First-principles data

[r2SCAN meta-GGA] rhombohedral BaAuCu2 (R-3m): bulk modulus = 60 GPa
[GGA-PBEsol] trigonal TaIrCuAl5 (P3m1): DOS within ~0.2 eV of E_F = 0.439 states/eV per atom
[GGA-PBEsol] orthorhombic Fe3Co4Ni5 (Pmm2): V/N = 11 Å^3/atom
[r2SCAN meta-GGA] monoclinic Cu2P2O7 (P2_1/c): V/N = 11 Å^3/atom [experiment: Cu2P2O7 (C2/m): volume = 10.91 Å³/atom (diffraction)]
[GGA-PBEsol] CuGa2PS2 (I-4m2): hole eff. mass (directional harmonic avg.) = 0.270 m_e, Hill-averaged shear modulus G_H = 41.42 GPa, aggregate Young's modulus Y (VRH) = 107.1 GPa, C11 = 153.8 GPa, C12 = 37.87 GPa
[GGA-PBEsol] monoclinic KLaZr2O6 (C2/m): formation energy per atom = -3.2 eV per atom
[PET-MAD-S 1.6 (machine-learned potential)] triclinic Tl2GeSe3 (P-1), +1.5% (001) biaxial strain: strain energy = 1.292 meV/atom, mean in-plane stress (negative in compression) = 0.423 GPa
[r2SCAN meta-GGA] tetragonal LaGd2SnO (P4/mmm) (remark: not the ground state): V/N = 24 Å^3/atom